DFT results

When RbGaH4 (F-43m) (+1% biaxial strain in the (111) plane) is calculated with DFT-r2SCAN, the V/N is 18.1 Å³ per atom.
When unstrained TaNO (P21/c) is measured, the volume is 10.76 Å³/atom (diffraction). When anatase-type TaNO (biaxial ε_∥ = -1.5%, (001) plane) is calculated with DFT-PBEsol, the V/N is 12.9 Å³ per atom.
We ran DFT-r2SCAN on monoclinic AlB3Sb3As (Cm, No. 8) and found that its V/N is 19.4 Å³ per atom.
We ran DFT-HSE06 on NbCo (P2/m) and found that its V/N is 13.7 Å³ per atom.
We ran DFT-r2SCAN on tetragonal BaMgPF (P4/nmm, No. 129) and found that its V/N is 22.2 Å³ per atom.
When tetragonal La2O2BrI (P4mm, No. 99) is calculated with SCAN+rVV10, the V/N is 23.9 Å³ per atom.
We ran WC on cubic NbSn (P213, No. 198) and found that its V/N is 19.7 Å³ per atom.
We ran PET-MAD-S 1.6 (machine-learned potential) on A15 vanadium-gallium (Pm-3n, No. 223) and found that its V/N is 13.5 Å³ per atom.
We ran r2SCAN+D3(BJ)-ATM on Ti5Nb3 (P4/mmm) and found that its V/N is 17.2 Å³ per atom.
We ran r2SCAN+SOC on tetragonal CaMgAg4Se8 (I-4, No. 82) and found that its V/N is 23.5 Å³ per atom.
We ran DFT-r2SCAN on Sr2CuO2I (R-3m) and found that its V/N is 24.1 Å³ per atom.
As measured, unstrained PdTe (P63/mmc) has a volume of 21.17 Å³/atom (diffraction). When NiAs-type palladium monotelluride (biaxial ε_∥ = +2.4%, (10-10) plane) is calculated with rMS-RPBEl, the V/N is 21.6 Å³ per atom.
We ran DFT-r2SCAN on LaAgO3 (R-3c) and found that its V/N is 13.5 Å³ per atom.
When Si (Fd-3m) is measured, the volume is 20.02 Å³/atom (300 K, diffraction). When hexagonal diamond silicon (P63/mmc, No. 194) is calculated with DFT-r2SCAN, the V/N is 20.1 Å³ per atom.
We ran DFT (LDA) on Ca3Zn5S5Se3 (P3m1) and found that its V/N is 23.4 Å³ per atom.
When orthorhombic Ta2MoVC4 (Pmm2, No. 25) is calculated with optPBE-vdW, the V/N is 10.9 Å³ per atom.
When orthorhombic Y5SbAs4 (Immm, No. 71) is calculated with DFT-PBEsol, the V/N is 24.7 Å³ per atom.
When tetragonal Sr4ZnMg (P4/mmm, No. 123) is calculated with DFT-PBEsol, the V/N is 37.9 Å³ per atom.
When rhombohedral CdAl4P4Se (R3m, No. 160) is calculated with MACE-MPA-0 (machine-learned potential), the V/N is 22.1 Å³ per atom.
When half-Heusler ScRhTe (biaxial ε_∥ = +1.5%, (001) plane) is calculated with rev-vdW-DF2, the V/N is 21.4 Å³ per atom.
When tetragonal In3GaSb4 (I-42m, No. 121) is calculated with MS-PBEl, the V/N is 33.9 Å³ per atom.
When trigonal SnGeC (P3m1, No. 156) is calculated with rVV10, the V/N is 20.5 Å³ per atom.
When tetragonal Hf2CrIn (P4/mmm, No. 123) (ε_[100] = +0.8%, uniaxial) is calculated with rev-vdW-DF2, the V/N is 18.9 Å³ per atom.
When RbKCaH4 (I4mm) is calculated with BEEF-vdW, the V/N is 21.3 Å³ per atom.